Calculated properties

Within PET-OMat-S (machine-learned potential), Sb substituting for Cr in Cr2Ir [Fd-3m] (1 in 16) is found to have a substitution energy of 2.17 eV.
Within DFT-LDA, a two-dimensional (2D) nanosheet of Br6 Ge1 Pb2 [P-31m, No. 162] (1-layer-thick film) is found to have a harmonic average of the effective mass of holes over crystal directions of 4.244 m_0.
Within vdW-DF-cx, Os1 P4 Ru1(110) [P2/m, No. 10] (7.5 Å thin film) is found to have a work function φ of 4.98 eV.
Within r²SCAN0, the point defect Hg_Na in Ag3 Hf1 Na1 S4 [P-43m, No. 215] (site fraction 1/4) (remark: doubtful) is found to have a theoretical largest spacing between adjacent energy levels near the Fermi level of 1.827 eV.
The point defect As_Te (site 1 of 2) in ordered Cd0.5Hg0.5Se0.25Te0.75 [Pmm2, No. 25] (site fraction 1/12) was studied in PET-OMat-S+D3(BJ) (machine-learned potential), where its substitution energy equals 0.94 eV.
Within HSE12s, Ce1 In1 Pd2(10-10) [P6_3/mmc, No. 194] (4.0 Å thin film) is found to have a work function φ of 3.23 eV.
The (11-20) surface of ZnMoF6 [R-3] (13.0 Å film) was studied in GAM, where its max. atomic spin moment ms equals 1.863 μB.
Pt1 Sn6 Sr2(0001) [P-3m1, No. 164] (12.0 Å thin film) was studied in GGA-PBEsol (remark: doubtful: the cells may differ in a second way, such as a distortion that only some of them made, so their differences needn't come from the stated change), where its surface energy equals 0.74 J/m2.
In3Ga2AlP4Sb2 [Cm] was studied in AM05 (remark: doubtful: it includes the strain energy of another functional's geometry), where its energy of mixing ΔE_mix (reference states: In5AlP4Sb2 and Ga5AlP4Sb2, both in space group Cm) equals 22.57 meV atom⁻¹.
Within r²SCAN, Ba1 In2 Ir4 Sn4 [I-42m, No. 121] is found to have a formation energy per atom of -0.47 eV/atom.
Cu1 F6 Li1 Na1 [P312, No. 149] was studied in HSE03, where its theoretical band gap Eg equals 0.00 eV.
Si1 Te4 Tl2 Zn1(100) [I-42m, No. 121] (8.3 Å thin film) was studied in r²SCAN, where its ionization potential (IP) equals 5.60 eV.
Gd1 K1 Te2(10-10) [R-3m, No. 166] (7.7 Å thin film) was studied in HSE12, where its max. atomic spin moment ms equals 7.090 μB.
C2 Nb4 P1 Sn1 [P-6m2, No. 187] was studied in HSE, where its D(E) averaged from about 0.2 eV below to about 0.2 eV above EF equals 0.359 states/eV per atom.
Within MACE-MPA-0 (machine-learned potential), Na1 S1 Se1 Y1(11-20) [R3m, No. 160] (6.0 Å thin film) is found to have a surface energy of 0.81 J/m2.
O4 Ru1 Y1(001) [P2_1/c, No. 14] (7.2 Å thin film) was studied in GGA-PBEsol, where its surface energy equals 1.11 J/m2.
Within HSE, the point defect Sb_Se in ordered ZnS0.5Se0.25Te0.25 [I-4, No. 82] (site fraction 1/5) is found to have a lattice constant a of 5.720 Å, a c-axis length of 11.27 Å, a doped-site bond distance d_avg, averaged over the 4 nearest neighbours of 2.623 Å and a volume change per atom of 1.141 %.
The point defect Sn_i[0] in Sn4 Ta1 Ti1 [I4/mcm, No. 140] (24 atoms per supercell, pure elements as reference) was studied in r²SCAN, where its energy of formation equals 2.08 eV.
As1 S2 Sc3(10-10) [P-3m1, No. 164] (9.6 Å thin film) was studied in DFT-LDA, where its work function φ equals 3.77 eV.
Sb substituting for P (site 3 of 3) in La2Ni4GeP3 [Cmm2] (1 in 9) was studied in GAM, where its D(E) averaged from about 0.4 eV below to about 0.4 eV above EF equals 0.529 states/eV per atom.
Cu4 Pd4 Pt1(100) [I4/mmm, No. 139] (8.0 Å thin film) was studied in r²SCAN, where its work function φ equals 4.83 eV.
Within r²SCAN, Ba1 O3 Zr1 [R-3, No. 148] is found to have an atomic volume of 16.4 A^3/atom. Measurements on Ba1 O3 Zr1 (Pm-3m) find a volume of 14.73 Å³/atom (diffraction).
Ag1 B1 Pd1 Pt1(11-20) [R3m, No. 160] (9.2 Å thin film) was studied in BLYP, where its D(E) averaged from about 0.2 eV below to about 0.2 eV above EF equals 0.318 states/eV per atom.
Within SevenNet-0 (machine-learned potential), the point defect F_B in hexagonal HfB2 (site fraction 1/16) is found to have a substitution energy of 1.25 eV.
Gd substituting for Y (6-fold site) in Y3InN2 [P63/mmc] (1 in 18) was studied in PET-OMat-S (machine-learned potential), where its substitution energy equals 0.24 eV.
Within WC, the point defect Co_Ti in LT-TiPtGe (site fraction 1/8) (remark: doubtful: the moment doesn't fit the electron count, so bands are partly filled on this k-mesh) is found to have a net spin magnetic moment per cell of 3.859 μB and a max. atomic spin moment ms of 2.176 μB.
Within TASK, a two-dimensional (2D) nanosheet of Cl1 Fe1 O4 W1 [P4/nmm, No. 129] (1-layer-thick film) (remark: not the ground state) is found to have an electron effective mass of 1.45 m_0.
The point defect Zr_Sc[0] (site 2 of 3) in P6 Sc5 Zr1 [C2/m, No. 12] (36 atoms per supercell, pure elements as reference) was studied in PET-OMat-S (machine-learned potential), where its energy of formation equals 0.17 eV.
A slab model of the (100) surface of Au2 Ca1 In2 (around 9 Å in thickness, indices relative to the ordered structure's axes, outermost In exchanged for Ge) was studied in r²SCAN, where its theoretical band gap Eg equals 0.00 eV.
Mn1 Pb1 Sn1 Zr6 [P-6, No. 174] was studied in GGA-PBEsol, where its theoretical band gap Eg equals 0.00 eV.
The point defect Ge_Mn[0] (next to 8 Mn and 4 Si) in ordered Mn3Ge0.5Si0.5 [P4/mmm, No. 123] (32 atoms per supercell, pure elements as reference) was studied in r²SCAN (remark: doubtful: the cells may be in different spin or electronic states, so their differences needn't come from the stated change), where its energy of formation equals -0.49 eV.
Pd5 Ti3 [P4/mmm, No. 123] was studied in HISS, where its D(E) averaged from about 0.4 eV below to about 0.4 eV above EF equals 0.431 states/eV per atom.